{"compound": "Ta3Te", "space_group": "Pm-3n", "method": "HSEsol", "calculated energy gap [eV]": 0.00}
{"compound": "BaLiCuO2", "space_group": "P-4m2", "system": "periodic 2/2 multilayer", "method": "HSE06 hybrid DFT", "calculated energy gap [eV]": 3.40}
{"compound": "FeRuN4", "space_group": "P21212", "system": "2 + 2 superlattice", "method": "mBEEF", "calculated energy gap [eV]": 0.00}
{"compound": "CaCdO2", "space_group": "P4/mmm", "system": "periodic 3/3 multilayer", "method": "HSE06 hybrid DFT", "calculated energy gap [eV]": 2.16, "observed": "Cd0.5Ca0.5O (alloy, Fm-3m): optical gap 2.83 eV"}